DFT results

lithium palladium fluoride Li2PdF6 (P4_2/mnm) by r²SCAN => volume 10.7 Å³/atom [measured: Li2PdF6 (P21/c): volume = 10.73 Å³/atom (diffraction)]
RbKPtC2 (Pnma) by r2SCAN+rVV10 => volume 24.6 Å³/atom
ScRh6GeP3 (P-6) by r²SCAN => volume 14.4 Å³/atom
EuIr4Al (Cmmm) by r²SCAN => volume 17.3 Å³/atom
thallium barium tantalum oxide TlBa2TaO6 (I4/m) by r²SCAN => volume 15.0 Å³/atom
BiMoI4Br2 (C2) by r2SCAN+rVV10 => volume 49.8 Å³/atom
LiTaMoO6 (P21212) by r2SCAN+rVV10 => volume 11.5 Å³/atom
ScTi2Co4Sn (I4/mmm) by r²SCAN => volume 14.2 Å³/atom
Ge2O3Cl2 (Ccc2) by r2SCAN+D4 => volume 22.2 Å³/atom
zinc manganese sulfide ZnMn2S4 (Fd-3m) by r²SCAN => volume 18.5 Å³/atom
lithium iron nitride Li2FeN (P6/mmm) by PBE => volume 10.7 Å³/atom
TiCu3 intermetallic (Pmmn) by PBE => volume 13.0 Å³/atom